Calculated properties

WSSe [Pm] | PBE+D3(BJ) (remark: without LO-TO splitting) | maximum zone-center phonon frequency (no LO-TO splitting) 419 cm⁻¹; vs experiment: WSSe (P3m1): highest zone-centre phonon 422 cm⁻¹ (film, 1 layer, 10 K, Raman)
K3BaSe2I [P4/mmm, No. 123], in the K3BaSe2Br lattice | PET-OMat-S (machine-learned potential) (remark: without LO-TO splitting) | maximum zone-center phonon frequency (no LO-TO splitting) 156 cm⁻¹
tungsten hafnium silicide W3Hf2Si10 [C2/m, No. 12] | PET-OMat-S (machine-learned potential) (remark: without LO-TO splitting) | maximum zone-center phonon frequency (no LO-TO splitting) 377 cm⁻¹
wurtzite ZnO [P6_3mc, No. 186], +3% biaxial (0001) strain at constant perpendicular cell length | PET-MAD-S 1.6 (machine-learned potential) (remark: without LO-TO splitting) | maximum zone-center phonon frequency (no LO-TO splitting) 504 cm⁻¹; vs experiment: unstrained ZnO (P63mc): highest zone-centre phonon 551.7 cm⁻¹ (single crystal, 10 K, inelastic neutron scattering)
Li3La intermetallic [Fm-3m, No. 225] | DFT-PBE (remark: without LO-TO splitting) | maximum zone-center phonon frequency (no LO-TO splitting) 275 cm⁻¹
Cs2Cd2Br3F3 [R-3m, No. 166] | SevenNet-0 (machine-learned potential) (remark: without LO-TO splitting) | maximum zone-center phonon frequency (no LO-TO splitting) 300 cm⁻¹
zinc-blende MnN, -1% equibiaxial strain in (110) | PET-OMat-S (machine-learned potential) (remark: without LO-TO splitting) | maximum zone-center phonon frequency (no LO-TO splitting) 560 cm⁻¹
platinum sulfide PtS2 [P-3m1, No. 164], +1.6% biaxial (0001) strain at constant perpendicular cell length | r2SCAN+D3(BJ)-ATM (remark: doubtful: it relaxed to a cell whose proportions differ from the given one's by over 8%; without LO-TO splitting) | maximum zone-center phonon frequency (no LO-TO splitting) 335 cm⁻¹; vs experiment: PtS2 (P-3m1): highest zone-centre phonon 343 cm⁻¹ (film, Raman)